Within HSE06, KCrS2 in R-3m is found to have a computed minimum direct band gap of 2.90 eV.

Experimentally, ZnSnAs2 (I-42d) has a band gap of 0.7 eV (polycrystal, thermal gap from Arrhenius slope of high-temperature conductivity). Within r²SCAN, chalcopyrite ZnSnAs2 in No. 122 is found to have a computed minimum direct band gap of 0.33 eV.

BiGeTe3 in No. 162 was studied in HSEsol, where its computed minimum direct band gap equals 0.78 eV, its computed band gap with SOC equals 0.10 eV, its crystallographic density D_x equals 6.61 g cm⁻³ and its energy relative to the most stable decomposition products equals -21 meV per atom.

Within HSE06, NaSmGeO4 in Pnma (remark: 4f levels left out) is found to have a computed minimum direct band gap of 5.51 eV and a computed band gap with SOC of 5.35 eV.

Within HSE06, Al4GeC4 in P63mc is found to have a computed minimum direct band gap of 2.42 eV and a computed band gap with SOC of 1.61 eV.

Within HSE06, Cs3ErTe3 in No. 12 (remark: 4f levels left out) is found to have a computed minimum direct band gap of 2.93 eV and a computed band gap with SOC of 2.74 eV.

Mg3WO6 in No. 148 was studied in r²SCAN+U, where its computed minimum direct band gap equals 3.96 eV.

ZrSnSe4 in No. 44 was studied in HSE06, where its computed minimum direct band gap equals 1.28 eV and its computed band gap with SOC equals 0.81 eV.

Ra3Sb2O8 in R-3m was studied in HSE06, where its computed minimum direct band gap equals 4.34 eV.

OsSbTe in No. 14 was studied in HSE06, where its computed minimum direct band gap equals 1.97 eV and its computed band gap with SOC equals 1.50 eV.

CdZn4Se4S in I-4 was studied in HSE06, where its computed minimum direct band gap equals 2.38 eV.

Li2Ba4Cd3P6 in No. 63 was studied in HSE06, where its computed minimum direct band gap equals 1.13 eV and its computed band gap with SOC equals 1.09 eV.

Within HSE06, ordered AgAlSe1.5S0.5 in No. 5 is found to have a computed minimum direct band gap of 2.49 eV, a computed band gap with SOC of 2.45 eV, a crystallographic density D_x of 4.68 g cm⁻³ and an energy relative to the most stable decomposition products of 4 meV per atom.

Within r²SCAN+U+rVV10, Bi3Mn2O6Cl in P2/c is found to have a computed minimum direct band gap of 2.02 eV and a computed band gap with SOC of 1.92 eV.

Within HSE06, NbVO5 in No. 62 is found to have a computed minimum direct band gap of 3.31 eV and a computed band gap with SOC of 3.27 eV.

iridarsenite (IrAs2) was studied in r²SCAN, where its computed minimum direct band gap equals 1.20 eV.